{"compound": "Co7Ru", "space_group": "I4/mmm", "method": "DFT-PBEsol", "remark": "doubtful: it relaxed to a cell whose proportions differ from the given one's by over 8%", "volume [Å³/atom]": 11.0}
{"compound": "Sc4PdAg2Ga", "space_group": "R-3m", "method": "DFT-HSE06", "volume [Å³/atom]": 19.3}
{"compound": "Au7Ni2", "space_group": "P-31m", "system": "-1% [1-100] uniaxial strain", "method": "DFT-PBEsol", "volume [Å³/atom]": 15.6}
{"compound": "Fe6InSi", "space_group": "R-3m", "method": "WC", "volume [Å³/atom]": 11.9}
{"compound": "Pd8Sn2Bi", "space_group": "C2/m", "method": "DFT-r2SCAN", "volume [Å³/atom]": 17.0}
{"compound": "Sn3STe2", "space_group": "Cm", "method": "PET-OMat-S (machine-learned potential)", "volume [Å³/atom]": 30.5}
{"compound": "β-WB", "space_group": "Cmcm", "system": "-1.6% [010] uniaxial strain", "method": "BEEF-vdW", "volume [Å³/atom]": 10.5, "observed": "unstrained WB (I41/amd): volume = 10.27 Å³/atom (diffraction)"}
{"compound": "moganite (SiO2)", "system": "+3% [100] uniaxial strain", "method": "non-SCC DFTB (tight binding)", "volume [Å³/atom]": 13.0, "observed": "unstrained SiO2 (C2/c): volume = 12.67 Å³/atom (298 K, diffraction)"}
{"compound": "Mn2Pd3Ni", "space_group": "C2/m", "method": "DFT-r2SCAN", "volume [Å³/atom]": 14.2}
{"compound": "Ba4Bi2O", "space_group": "I4mm", "method": "DFT-r2SCAN", "volume [Å³/atom]": 37.8}
{"compound": "Ge3Si2C", "space_group": "P3m1", "system": "(10-10)-plane biaxial strain: +2%", "method": "PET-OMAD-S (machine-learned potential)", "volume [Å³/atom]": 18.5}
{"compound": "Cu2HgSiS2TeSe", "space_group": "P1", "system": "(001)-plane biaxial strain: -4.5%", "method": "PET-OMAD-S (machine-learned potential)", "volume [Å³/atom]": 20.8}
{"compound": "Ti3Co2PtSi3", "space_group": "Cm", "method": "DFT-PBEsol", "volume [Å³/atom]": 14.5}
{"compound": "C4H9PO4Te", "space_group": "Pc", "method": "MACE-MPA-0+D3(BJ) (machine-learned potential)", "volume [Å³/atom]": 12.3}
{"compound": "Pb3Sn2SeTe4", "space_group": "Cm", "method": "DFT-r2SCAN", "volume [Å³/atom]": 32.7}
{"compound": "MgCdSe2", "space_group": "P3m1", "method": "DFT-r2SCAN", "volume [Å³/atom]": 27.6}
{"compound": "FePdNi", "space_group": "P-6m2", "method": "mBEEF", "volume [Å³/atom]": 12.5}
{"compound": "Ta2SiSeTe", "space_group": "P3m1", "system": "-1% [1-100] uniaxial strain", "method": "r²SCAN+D3(BJ)", "volume [Å³/atom]": 21.4}
{"compound": "Ta6PdSn", "space_group": "P3", "method": "PET-OMAD-S (machine-learned potential)", "volume [Å³/atom]": 17.5}
{"compound": "Ge2SiN4", "space_group": "I-42d", "system": "+2% [001] uniaxial strain", "method": "DFT-PBEsol", "volume [Å³/atom]": 10.8}
{"compound": "Pt3Cu2", "space_group": "R-3m", "method": "DFT-HSE06", "volume [Å³/atom]": 14.0}
{"compound": "NaCaP", "space_group": "F-43m", "method": "DFT-r2SCAN", "volume [Å³/atom]": 25.8}
{"compound": "InBi", "space_group": "P4/nmm", "system": "(100)-plane biaxial strain: -2.4%", "method": "DFT-r2SCAN", "volume [Å³/atom]": 30.7, "observed": "unstrained InBi (P4/nmm): volume = 29.88 Å³/atom (diffraction)"}
{"compound": "InGa3AlSb5", "space_group": "Cm", "system": "+3% [1-100] uniaxial strain", "method": "PET-MAD-S 1.6 (machine-learned potential)", "volume [Å³/atom]": 30.7}
{"compound": "SrAl2PbO6", "space_group": "R32", "method": "DFT-r2SCAN", "volume [Å³/atom]": 10.7}
{"compound": "Co5Pd2Ni", "space_group": "R3m", "method": "EAM (force field)", "volume [Å³/atom]": 12.3}
{"compound": "Mg2Hg2S3Se", "space_group": "C2/m", "method": "SevenNet-0 (machine-learned potential)", "volume [Å³/atom]": 21.0}
{"compound": "AgSbH6", "space_group": "I4/mmm", "method": "PET-OMat-S (machine-learned potential)", "volume [Å³/atom]": 13.1}
{"compound": "Hg2Be2SeTe3", "space_group": "P3m1", "method": "PBE0", "volume [Å³/atom]": 27.1}
{"compound": "Pb3GeO", "space_group": "Pm-3m", "method": "DFT-r2SCAN", "volume [Å³/atom]": 24.7}
{"compound": "Sc3PtAu2", "space_group": "P4/mmm", "method": "DFT (LDA)", "volume [Å³/atom]": 17.9}
{"compound": "Rb2TeBr2Cl2I2", "space_group": "C2/m", "method": "DFT-PBEsol", "volume [Å³/atom]": 35.7}